mBJ gives Mg3 N2 in P6₃/mmc ((0001) in-plane biaxial strain of +3%) a computed E_g^dir of 2.466 eV. Experimentally, unstrained Mg3 N2 (anti-bixbyite, Ia-3) has a band gap of 2.8 eV.

TASK gives B2 Cu2 S3 Se1 in C2 ((001) in-plane biaxial strain of +2%) a computed E_g^dir of 2.244 eV.

HSE06 predicts that Ba2 La4 O7 S1 in R3m ((0001) in-plane biaxial strain of +3%) has a computed E_g^dir of 4.622 eV, an E_strain of 17.73 meV atom⁻¹ and an average in-plane normal stress (+ tensile, − compressive) of 4.258 GPa.

LDA predicts that α-Zn2V2O7 in C2/c (+3% biaxial strain in the (001) plane, other dimensions held) has a computed E_g^dir of 2.595 eV.

r2SCAN+D3(BJ) predicts that Hg3 Mg1 Se1 Te3 in R3m (remark: doubtful: the gap is so narrow that the bands may be crossed or inverted) has a computed E_g^dir of 0.035 eV.

rVV10 gives Hf2 S4 Se2 Sn1 in P3̄m1 (+1.8% shear, axes [0001] and [11̄00]) a computed E_g^dir of 0.829 eV.

DD-RSH-CAM predicts that Mg2 Se1 Te1 in I4̄2d has a computed E_g^dir of 3.642 eV.

PBEsol gives orthorhombic FeS₂ (+1.5% biaxial strain in (001), no Poisson relaxation) a computed E_g^dir of 1.113 eV.

HSE06 predicts that Ag2 Br6 Ge1 Sn1 in R3 (-4.5% uniaxial deformation along [0001]) has a computed E_g^dir of 3.706 eV, an E_strain of 2.070 meV atom⁻¹ and a σ (uniaxial, tension positive) of -0.441 GPa.

HSE06 gives fluorite CdF₂ (-1.5% uniaxial deformation along [111]) a computed E_g^dir of 5.687 eV. In experiments on unstrained CdF2 (Fm-3m), the smallest direct gap is 8.4 eV.

GW (G0W0@PBEsol) gives O6 Sn1 Ti1 Zn2 in R3 a computed E_g^dir of 4.473 eV.

HSE06 gives Rb1 Sc1 Se2 in P3̄m1 a computed E_g^dir of 2.696 eV.

HSEsol gives As6 Be1 Ge3 Zn2 in C2 (remark: doubtful) a computed E_g^dir of 0.575 eV.

HSE06 gives O2 S1 Si1 Zn1 in Pmc2₁ (under an applied pressure of 4 GPa) a computed E_g^dir of 3.241 eV.

evGW0@r2SCAN predicts that Sc2SSeTe in P21/m has a computed E_g^dir of 1.944 eV.

B1WC predicts that C1 Ge1 in P4₂/mnm has a computed E_g^dir of 3.256 eV.

HSE06 gives Bi2 Te3 in R3̄c a computed E_g^dir of 1.114 eV. Experimentally, Bi2 Te3 (R-3m) has a smallest direct gap of 0.18 eV.

HISS gives In7 P5 Sb2 in R3m a computed E_g^dir of 0.388 eV and a direction-averaged hole mass m_h (harmonic mean) of 0.160 m_e.

HSE06 predicts that Br4 K2 Te1 in I4/mmm has a computed E_g^dir of 2.722 eV.

HISS+SOC predicts that Ba2 Lu1 O6 P1 in Fm3̄m ((001) in-plane biaxial strain of +0.8%) has a computed E_g^dir of 7.067 eV, an E_strain of 1.673 meV atom⁻¹ and an average in-plane normal stress (+ tensile, − compressive) of 2.669 GPa.

LDA predicts that Br4 Cl1 I1 La2 in Amm2 (under an applied pressure of 4 GPa) has a computed E_g^dir of 2.241 eV.

HSE06 predicts that Cl7 Rb1 Sc2 in Cmmm (+3% biaxial strain in (001), no Poisson relaxation) has a computed E_g^dir of 3.867 eV.

HSE06 predicts that Ag2HgZrTe4 in I-42m has a computed E_g^dir of 1.143 eV.

HISS predicts that K2TeO3 in Cc has a computed E_g^dir of 5.171 eV.

optB88-vdW predicts that As1 I6 Li2 Tl1 in R3̄ (-1% uniaxial deformation along [0001]) has a computed E_g^dir of 1.876 eV.

rVV10 gives Hf1 Pt1 S4 in P3̄m1 (+2% biaxial strain in (0001), no Poisson relaxation) a computed E_g^dir of 1.244 eV.

WC gives Ca1 Mg1 Se2 in P4/mmm (-1.5% biaxial strain in (100), no Poisson relaxation) a computed E_g^dir of 1.398 eV.

HSE06 predicts that Lu2Si2O7 in C2/m (+3% biaxial strain in the (100) plane) has a computed E_g^dir of 6.414 eV. In the lab, unstrained Lu2Si2O7 (C2/m) shows an optical gap of 7.15 eV (10 K, exciton peak in synchrotron VUV luminescence excitation).

HSE06 gives Cd1 Mg1 Se2 in P4̄m2 ((100) in-plane biaxial strain of -0.75%) a computed E_g^dir of 2.358 eV.

HSE06 predicts that chalcopyrite CuGaSe2 in I-42d (at 0.5 GPa) has a computed E_g^dir of 1.395 eV. As measured, CuGaSe2 (chalcopyrite, I-42d) at ambient pressure has a band gap of 1.68 eV.

HSEsol predicts that C1 Si1 in P3m1 ((112̄0) in-plane biaxial strain of +3%) has a computed E_g^dir of 3.580 eV, an E_strain of 32.72 meV atom⁻¹ and an average in-plane normal stress (+ tensile, − compressive) of 16.41 GPa. As measured, unstrained C1 Si1 (cubic, F-43m) has a smallest direct gap of 6.0 eV (300 K).

r2SCAN predicts that S2 Sc2 Te1 in Immm ((100) in-plane biaxial strain of +1.5%) has a computed E_g^dir of 1.526 eV.